First-principles data

We ran DFT (PBEsol) on BiTl2FeO6 (P1, no. 1) (spin spiral, turn angle 120°) and found that its mean distance to the nearest neighbour is 2.096 Å.
We ran HSE06 hybrid DFT on SrSnS3 (Pm-3m, no. 221) and found that its calculated band gap is 0.0 eV.
We ran MACE-MPA-0 (machine-learned potential) on SrTiPb2O6 (P4mm) (remark: doubtful: it relaxed to a cell whose proportions differ from the given one's by over 8%; without LO-TO splitting) and found that its top optical phonon is 819 cm-1.
We ran r2SCAN meta-GGA on Ni3Cu3Ga2 (Pmmm, no. 47) (+3% (010) biaxial strain, out-of-plane dimension fixed) and found that its density of states within about 0.2 eV of the Fermi level is 0.332 states/eV per atom, its energy relative to the unstrained cell is 22.77 meV/atom and its mean in-plane stress, positive in tension is 9.842 GPa.
We ran PET-MAD-S 1.6 (machine-learned potential) on PoCl2 (Fm-3m, no. 225) and found that its energy of formation is -0.1 eV/atom.
We ran GFN1-xTB (tight binding) on TiWS2Se2 (P-3m1, no. 164) ((0001)-plane biaxial strain: +0.5%) (remark: doubtful: it relaxed to a cell whose proportions differ from the given one's by over 8%) and found that its density of states within about 0.4 eV of the Fermi level is 0.627 states/eV per atom, its energy relative to the unstrained cell is 0.558 meV/atom and its mean in-plane stress, positive in tension is 0.852 GPa.
When alpha-WCl6 (under 6 GPa pressure) is calculated with rev-vdW-DF2, the hole mass (harmonic mean over directions) is 0.579 m_e.
We ran RPA@r2SCAN on HfPtO4 (I4_1md, no. 109) and found that its energy of formation is -2.1 eV/atom.
When PtAl4Ga (P4/mmm) is calculated with BEEF-vdW, the energy of formation is -0.4 eV/atom.
When MoF6 (Im-3m, no. 229) (under 6 GPa pressure) is calculated with RS-DDH, the calculated smallest direct gap is 8.561 eV.
When In2Ga2STe5 (Cm, no. 8) (+4.5% (100) biaxial strain, out-of-plane dimension fixed) is calculated with DFT-LDA, the density of states within about 0.2 eV of the Fermi level is 0.124 states/eV per atom.
When ScTi2Cr3 (P4/mmm, no. 123) is calculated with MS-B86bl (remark: not the ground state; doubtful: it includes the strain energy of another functional's geometry), the energy of formation is 0.2 eV/atom.
We ran HSE06 hybrid DFT on TaV2Cr4Mo (Pmmm, no. 47) and found that its density of states within about 0.2 eV of the Fermi level is 0.535 states/eV per atom, its shear modulus (Hill average) is 54.55 GPa, its Young's modulus (Hill average) is 152.5 GPa, its Poisson's ratio (Hill average) is 0.398, its longitudinal speed of sound in a polycrystal is 5.838 km/s and its transverse speed of sound in a polycrystal is 2.407 km/s.
When BiAs7S12 (Pm, no. 6) ((010)-plane biaxial strain: +0.8%) is calculated with r2SCAN+D3(BJ), the longest distance from As to its first shell of neighbours is 2.671 Å and the strain normal to the (010) plane is -0.253 %.
We ran PET-OMat-S (machine-learned potential) on Cu2MnSiS3Se (Cm, no. 8) (under 2.5 GPa pressure) and found that its volume is 19 Å³/atom.
We ran r2SCAN meta-GGA on MgSc3Au2 (P4/mmm) and found that its density of states within about 0.2 eV of the Fermi level is 0.740 states/eV per atom.
When SrPbNb4O12 (P2/m, no. 10) is calculated with HSE06+BSE, the binding energy of the lowest direct exciton is 0.542 eV and the refractive index at 589 nm with excitons is 2.408.
When Ag3CoCu6Al2 (Cm, no. 8) is calculated with r2SCAN+rVV10, the net moment is 0.2 μB/atom.
We ran HSE06+D3(BJ) on AsS2 (P63/mmc) and found that its density of states within about 0.2 eV of the Fermi level is 0.448 states/eV per atom.
When SrZrO3 (Pnma) (+1.2% uniaxial strain along [100]) is calculated with rigid-ion Morse (force field), the volume is 14 Å³/atom. In the lab, unstrained SrZrO3 (Pnma) shows a volume of 13.79 Å³/atom (diffraction).
We ran SCAN0 on α-AgGaO2 (R-3m, no. 166) and found that its calculated band gap is 3.1 eV. Measurements on AgGaO2 (R-3m) find a band gap of 2.38 eV (α, delafossite).
When Np2Pt2Tl (P4/mbm, no. 127) is calculated with MACE-MPA-0 (machine-learned potential) (remark: not the ground state), the lowest optical phonon at the zone centre (negative if imaginary) is 42.91 cm⁻¹.
We ran r2SCAN+D3(BJ) on HfZrTiSe6 (P312) (+1.5% biaxial strain in the (0001) plane) and found that its volume is 25 Å³/atom.
When RbKCuP (P2_1/m, no. 11) is calculated with TPSSh, the calculated band gap is 1.8 eV.
When HfIr5Al4 (P4/mmm, no. 123) is calculated with PET-OMat-S (machine-learned potential) (remark: without LO-TO splitting), the top optical phonon is 424 cm-1.
When BaNbSbO6 (P312, no. 149) is calculated with PET-OMAD-S (machine-learned potential), the volume is 16 Å³/atom.
We ran EAM (force field) on MoAu3 (Pmmn) and found that its lowest optical phonon at the zone centre (negative if imaginary) is 48.95 cm⁻¹.
We ran HSE06 hybrid DFT on NiPtTe10 (C2/m, no. 12) ((001)-plane biaxial strain: +1%) and found that its density of states within about 0.4 eV of the Fermi level is 0.307 states/eV per atom.
When In3GaBSb5 (R3m, no. 160) is calculated with HSE06 hybrid DFT, the density of states within about 0.2 eV of the Fermi level is 0.037 states/eV per atom.
We ran vdW-DF-C09 on rock-salt RbF (Fm-3m) (-1% uniaxial strain along [001]) and found that its energy relative to the unstrained cell is 0.493 meV/atom and its uniaxial stress, positive in tension is -0.766 GPa.
When pyrite-type PtN2 ((001)-plane biaxial strain: +0.8%) is calculated with HISS, the calculated band gap is 3.2 eV.
We ran HSE06 hybrid DFT on Mn3Al2Sn (Cmmm, no. 65) and found that its calculated band gap is 0.0 eV.